DFT results

[HSE06 hybrid DFT] MnHg3Se4 [P-43m, cubic], spins ferromagnetic: largest spin moment on one atom = 4.440 μB
[HSE03] O'3-sodium nickelate [C2/m, monoclinic]: largest spin moment on one atom = 0.883 μB; vs experiment: ordered moment = 1 μB (monoclinic Jahn-Teller distorted layered structure, powder, for Ni, neutron diffraction)
[DFT (PBEsol)] ScCr2AlO6 [R3, rhombohedral], -0.8% uniaxial strain along [0001]: largest spin moment on one atom = 2.798 μB, magnetocrystalline anisotropy (positive for an easy axis) = 0.002 meV/atom, magnetocrystalline anisotropy per volume (positive for an easy axis) = 0.037 MJ/m³, orbital moment of the most magnetic element = -0.029 μB, energy relative to the unstrained cell = 0.506 meV/atom, uniaxial stress, positive in tension = -1.836 GPa
[DFT-LDA] AgVI4 [C2, monoclinic]: largest spin moment on one atom = 2.045 μB
[DFT-LDA] CdMnSe2 [Cm], +0.8% biaxial strain in the (001) plane: largest spin moment on one atom = 4.063 μB
[HSE06 hybrid DFT] LaFeSe3 [Pnma]: largest spin moment on one atom = 3.228 μB
[HSE06 hybrid DFT] MnMoAs2 [Pmn21], spins 90° spiral: largest spin moment on one atom = 3.664 μB
[TASK] KRuBi2O6 [R3, rhombohedral]: largest spin moment on one atom = 2.048 μB
[r2SCAN meta-GGA] NbVF6 [I4/mmm, tetragonal]: largest spin moment on one atom = 2.475 μB
[rev-vdW-DF2] OsHBr2Cl4 [C2/m, monoclinic], -3% biaxial strain in the (100) plane, other dimensions held: largest spin moment on one atom = 1.819 μB, energy relative to the unstrained cell = 6.375 meV/atom, mean in-plane stress, positive in tension = -1.358 GPa
[r2SCAN meta-GGA] CrSn3 [I4/mmm] (remark: doubtful: differences from other cells or methods may come from unequal k-meshes, smearings or other settings): largest spin moment on one atom = 4.328 μB
[r2SCAN+SOC] MnC18N5H16O4 [P-1, triclinic], +4.5% uniaxial strain along [001], other dimensions held: largest spin moment on one atom = 3.645 μB, largest orbital moment on one atom, in size = 0.016 μB
[r2SCAN meta-GGA] CuC4N6 [P4_2/mnm, tetragonal]: largest spin moment on one atom = 0.713 μB; vs experiment: CuC4N6 (Pnnm): ordered moment = 1.05 μB (powder, for Cu)
[mTASK] double perovskite Sr2CrNbO6, spins alternating (001) planes: largest spin moment on one atom = 2.988 μB
[HSE06 hybrid DFT] Gd3AsO7 [C222_1, orthorhombic], on the lattice of Gd3NbO7: largest spin moment on one atom = 6.847 μB
[HSE06 hybrid DFT] Ba3NiO4 [R-3c, rhombohedral]: largest spin moment on one atom = 1.484 μB
[HSE06 hybrid DFT] MnS (manganese(II) sulfide) [P4_2/mnm, tetragonal], at 10 GPa: largest spin moment on one atom = 3.835 μB; vs experiment: MnS (α, Fm-3m) at ambient pressure: ordered moment = 5 μB (for Mn, 4.2 K)
[DFT-LDA] Rb3FeO4 [I4/mmm, tetragonal], on the lattice of K3FeO4: largest spin moment on one atom = 2.668 μB
[PBEsol+SOC] Fe2S3 (ferric sulfide) [R-3, rhombohedral]: largest spin moment on one atom = 0.859 μB, largest orbital moment on one atom, in size = 0.071 μB
[DFT (PBEsol)] UAu2 [Cmmm, orthorhombic], +2% biaxial strain in the (001) plane (remark: doubtful: the result may have an error that comes from the set-up or the analysis): largest spin moment on one atom = 2.199 μB; vs experiment: unstrained UAu2 (P6/mmm): ordered moment = 1 μB (for U, 2 K, magnetometry and neutron diffraction)
[HISS] Sr2FeNbO6 [C2/m], -1.2% uniaxial strain along [010] (remark: not the ground state): largest spin moment on one atom = 4.243 μB, energy relative to the unstrained cell = 1.511 meV/atom, uniaxial stress, positive in tension = -3.286 GPa
[HSE06 hybrid DFT] Sr3NiAs2O9 [P-3m1, trigonal]: largest spin moment on one atom = 1.744 μB
[AM05] Rb2ReF6 [P-3m1, trigonal]: largest spin moment on one atom = 2.299 μB
[r2SCAN meta-GGA] FeO2Cl [C2/m, monoclinic]: largest spin moment on one atom = 3.991 μB
[DFT (PBEsol)] Mg2Mn2S3Te [Cm, monoclinic], spins 120° spiral: largest spin moment on one atom = 4.147 μB, energy relative to the parallel start = -204.7 meV per Mn atom
[DFT (PBEsol)] CuMnCl3I [P1, triclinic]: largest spin moment on one atom = 3.567 μB
[HSE12s] GdVO4 (gadolinium vanadate) [P4/nbm, tetragonal]: largest spin moment on one atom = 6.975 μB
[PBE+U] Co3Ni9O16 [P-4m2, tetragonal]: largest spin moment on one atom = 3.060 μB
[HSE06+D3(BJ)] V2Sn3S6Se4 [P3m1, trigonal], +3% uniaxial strain along [11-20]: largest spin moment on one atom = 1.381 μB
[PBEsol0] Mn3B7O13Br [F-43c, cubic], spins parallel: largest spin moment on one atom = 4.187 μB
[DD-RSH-CAM] CdCr2SnO6 [R3, rhombohedral]: largest spin moment on one atom = 2.669 μB
[HSE12s] CrAs2 (chromium diarsenide) [Pnnm, orthorhombic], spins up-down-up-down: largest spin moment on one atom = 3.198 μB